Simulation summary

## Sc$_2$PbSnO$_6$ in No. 146, Mn$_\text{Sc}$ defect (site 1 of 2), substitution level 1/6
vdW-DF2 results
remark: doubtful: it includes the strain energy of another functional's geometry
substitution energy: 5.4 eV

## rutile-type silicon dioxide, V$_\text{Si}^{×}$ defect, O-rich limit, 24-atom supercell
GGA-PBEsol results
remark: doubtful: it includes the strain energy of another functional's geometry
formation energy: 5.6 eV

## SnPtSe4 in P-3m1
DFT-LDA results
density of states within about 0.4 eV of the Fermi level: 0.222 states/eV per atom

## Ba2NdNbO6 in C2/m
GGA-PBEsol results
largest spin moment on one atom: 2.789 μB

## NbW2S6 in Cm, sheet, 1 layer
PET-OMat-S (machine-learned potential) results
remark: doubtful: it includes the strain energy of another functional's geometry
formation energy: -0.9 eV per atom

## KMo2AgC2 in P-6m2, Pt substituting for Ag, 1 in 4
GGA-PBE results
substitution energy: -0.7 eV

## Al3GaTe2Se2 in C2
MACE-MPA-0 (machine-learned potential) results
highest zone-centre vibration of the computed cell: 319.9 cm⁻¹

## PtSn4 in Ccce, (001) surface, 13.1 Å film
r²SCAN results
work function: 4.4 eV
measured: PtSn4 (orthorhombic PtSn4, Ccce): work function = 4.7 eV (film, (010) face, photoemission secondary electron cut-off)

## Rh$_3$Cu$_2$Pd in No. 189
revPBE results
magnetic moment: 0.2 μB per atom

## orthorhombic strontium hafnate in No. 62, (100) facet, slab thickness = 8.7 Å
r2SCAN+D3(BJ)-ATM results
electron affinity: 1.9 eV

## GeSi$_2$N$_4$ in No. 6, Al$_\text{Si}$ defect (site 1 of 4), substitution level 1/12
PET-OMat-S (machine-learned potential) results
substitution energy: 0.4 eV

## CrSiTe3 in R-3
rev-vdW-DF2 results
hole mass (harmonic mean over directions): 0.987 m_e
largest spin moment on one atom: 3.021 μB
measured: ordered moment = 2.8 μB (rhombohedral van der Waals layered, single crystal, for Cr, 2 K, isothermal magnetization)

## AlB$_2$N$_2$P in No. 8
PBE+D3(BJ) results
bulk modulus: 79 GPa

## MnBiFeRuO6 in R3
GGA-PBEsol results
remark: not the ground state
formation energy: -1.1 eV per atom

## RbCd$_4$As$_3$ in No. 166, (11-20) facet, slab thickness = 4.5 Å
r²SCAN results
ionization energy: 4.2 eV

## orthorhombic platinum monogermanide
r2SCAN+SOC results
density of states within about 0.4 eV of the Fermi level: 0.253 states/eV per atom